Simulation summary

- K4IF3 [Pm-3m]: PET-OMAD-S (machine-learned potential) V/N 28.1 Å³ per atom
- silver hydrogen fluoride [R-3m]: GGA-PBE total (electronic + ionic) dielectric constant 8.0
- Zn2SSe [P3m1], -1.5% biaxial strain in the (0001) plane: GGA-PBEsol transverse sound velocity vt of the polycrystalline aggregate 2.492 km s⁻¹, elastic Debye temperature θD 304.9 K
- lithium hydride [Fm-3m]: GGA-PBE V/N 8.0 Å³ per atom; vs experimental value: volume = 8.45 Å³/atom (diffraction)